DFT results

Calculations on the (10-10) surface of BaTaSe3 (space group P63/mmc) (6.1 Å film) with vdW-DF-cx yield a density of states within about 0.2 eV of the Fermi level of 0.386 states/eV per atom. Calculations on a Cu dopant on a Zn site in monoclinic Mg3Zn2 (space group C2/m, no. 12) (1/12 substitution) with PBEsol yield a density of states within about 0.4 eV of the Fermi level of 0.311 states/eV per atom. With HSE06, we obtain for monoclinic K2AgAuS2 (space group C2/m, no. 12) a formation energy of -0.80 eV per atom. Calculations on rhombohedral MgSc2Se (space group R-3m, no. 166) with PET-OMat-S (machine-learned potential) yield a formation energy of -0.74 eV per atom. With HSE06, we obtain for a neutral Ga vacancy defect (site 3 of 5) in tetragonal Y3TiGa12 (space group P4/mmm, no. 123) (32-atom supercell, referenced to the pure elements) (remark: doubtful: it includes the strain energy of another functional's geometry) a formation energy of 0.72 eV. Calculations on monoclinic Zn4SSe3(010) (space group Cm, no. 8) (thickness t = 9.8 Å) with r2SCAN yield an electron affinity of 3.56 eV. With ωB97X, we obtain for a neutral K vacancy defect (next to 6 K and 4 Tl) in orthorhombic KTl (space group Cmce, no. 64) (24-site supercell) a net spin moment of the cell of 1 μB and a largest spin moment on one atom of 0.069 μB. With HSE06@PBE, we obtain for the (111) surface of antifluorite Mg2Ge (space group Fm-3m) (14.7 Å film) an ionization potential of 3.47 eV. Calculations on orthorhombic Ag2SnS2Te (space group Cmc21, no. 36) with HISS yield a mean electron effective mass of 0.17 electron masses. With MACE-MPA-0 (machine-learned potential), we obtain for Ru3Co2Ni2 (space group Cm) (remark: without LO-TO splitting) a highest zone-center phonon frequency of 220 cm⁻¹. Calculations on orthorhombic CsGaH4(100) (space group Pnma, no. 62) (thickness t = 14.8 Å) with PBEsol yield an ionization potential of 5.98 eV. With HSE06, we obtain for the (100) surface of La3Al2Sn2 (space group Immm) (11.0 Å film) (remark: doubtful: it includes the strain energy of another functional's geometry) a surface energy of 1.05 J/m². Calculations on monoclinic Pd2Au3Sn2 (space group C2/m, no. 12) with WC yield a density of states within about 0.2 eV of the Fermi level of 0.281 states/eV per atom. With r2SCAN, we obtain for a neutral Zn vacancy defect in cubic MnCoPtZn (space group F-43m, no. 216) (32-site supercell) a mean outward shift of the defect site's first shell of neighbours of -0.055 Å and a largest shift of a host atom of 0.075 Å. Calculations on the neutral Si self-interstitial in monoclinic SnSi6 (space group C2/m, no. 12) (in the tin-rich limit, using a cell of 42 atoms) with vdW-DF-cx (remark: doubtful: it includes the strain energy of another functional's geometry) yield a formation energy of 3.03 eV. With r2SCAN, we obtain for K4AuBr2Cl (space group P2/m) a calculated band gap of 3.63 eV. Calculations on Nb substituting for Pt in PtS (space group P42/mmc) (1 in 16) with PBEsol (remark: doubtful) yield a substitution energy of 0.85 eV. With r²SCAN+rVV10, we obtain for rhombohedral IrNi(10-10) (space group R-3m, no. 166) (thickness t = 5.3 Å) a work function of 4.97 eV. Calculations on a neutral Al vacancy defect in tetragonal ZrGaAl2 (space group I4/mmm, no. 139) (36-atom supercell, referenced to the pure elements) with r2SCAN yield a formation energy of 2.64 eV. With HSE12, we obtain for the (11-20) surface of BaCu2Al (space group R-3m) (12.8 Å film) a work function of 2.91 eV. Calculations on the (110) surface of TiNbMoZn (space group P4mm) (9.2 Å film) with r2SCAN yield a mean distance to the nearest neighbour of 2.661 Å, a distance between the film's outermost nuclei of 7.014 Å and a shortest distance between two atoms of 2.606 Å. With r²SCAN+rVV10, we obtain for a neutral Te-on-In antisite in Ni2InTe (space group Pbcm) (32-atom cell, from the pure elements) (remark: doubtful: it includes the strain energy of another functional's geometry) a formation energy of -0.25 eV. With LDA, we obtain for a Zr dopant on a Nb site in hexagonal LiNbTe2 (space group P63/mmc, no. 194) (1/8 substitution) (remark: doubtful: it includes the strain energy of another functional's geometry) a substitution energy of -1.18 eV. With HSE06, we obtain for a neutral Ti vacancy in Ti2WTa2C5 (space group R-3m) (40-atom cell) a density of states within about 0.4 eV of the Fermi level of 0.243 states/eV per atom. With GW (G₀W₀@r²SCAN), we obtain for rhombohedral BaOsF6(11-20) (space group R-3m, no. 166) (thickness t = 7.5 Å) a calculated band gap of 4.53 eV. Calculations on a neutral Zn interstitial in Cd3ZnS4 (space group R3m) (32-atom cell) with r2SCAN yield a net spin moment of the cell of 0.000 μB and a largest spin moment on one atom of 0.000 μB. With SevenNet-l3i5 (machine-learned potential), we obtain for monoclinic AlGa2PAs2 (space group C2/m, no. 12) a bulk modulus of 74 GPa. With HSE06, we obtain for a Hf dopant on an Y site (next to 6 S) in trigonal Y3SeS2 (space group P-3m1, no. 164) (1/12 substitution) a substitution energy of 2.22 eV. Experimentally, PtGeSe (Pca21) has a volume of 18.24 Å³/atom (diffraction). Calculations on PtGeSe (space group Pca21) with HSE06 yield a volume of 18.3 Å³ per atom. Calculations on a Nb dopant on an Al site (6-fold site) in theta-aluminum(III) oxide (1/12 substitution) with HSE06 yield a lattice constant a of 11.94 Å, a lattice constant b of 2.961 Å, a lattice constant c of 5.655 Å, a mean distance from the doped site to its 6 nearest neighbours of 2.122 Å and a change in volume per atom of 3.920 %. Calculations on a Bi dopant on a Cu site in tetragonal SrCuO2 (1/8 substitution) with vdW-DF-cx (remark: doubtful: the average over energy may be far from the value at the Fermi level itself, and can even change the other way) yield a density of states within about 0.4 eV of the Fermi level of 0.170 states/eV per atom. Calculations on an In dopant on a Sn site (site 2 of 2) in monoclinic ZrTaSn2S8 (space group P2/m, no. 10) (1/4 substitution) with rVV10 yield a substitution energy of 0.19 eV.